tantalum hemicarbide(001) surface [Pbcn, No. 60], 10.7 Å film; WC; density of states within about 0.2 eV of the Fermi level: 0.490 states/eV per atom
potassium lutetium sulfide [R-3m, No. 166], neutral interstitial S (S<sub>i</sub>), 28-atom cell; PBE; largest shift of a host atom: 1.035 Å
hafnium trisulfide [P2<sub>1</sub>/m, No. 11], sheet, 2 layers; LDA; calculated smallest direct gap: 0.850 eV; vs observed: HfS3 (monoclinic ZrSe3-type, P21/m): smallest direct gap 2.3 eV (nanostructure, UV-vis-NIR absorption)
CdSn<sub>2</sub>Te<sub>3</sub> [P-3m1, No. 164], neutral interstitial Cd (Cd<sub>i</sub>), 24-atom cell, from the pure elements; SCAN (remark: doubtful: it includes the strain energy of another functional's geometry); formation energy: 1.03 eV